First-principles data

According to HSE06, a two-dimensional (2D) nanosheet of BiSb3Se3Te3 (remark: doubtful) has a valence band maximum below the vacuum level of 5.15 eV.
According to PBEsol, the (110) surface of zinc-blende GaP (F-43m) (11.5 Å film) has a valence band maximum below the vacuum level of 5.32 eV. As measured, the (110) surface of GaP (F-43m) has an ionisation energy of 6.01 eV ((110) face).
According to PBEsol, the (001) surface of rock-salt SnTe (Fm-3m) (15.7 Å film) has a valence band maximum below the vacuum level of 4.12 eV.
According to PBEsol, Al2GaP3 (11-20) (P3m1, #156) (3.9 Å film) has a valence band maximum below the vacuum level of 5.90 eV.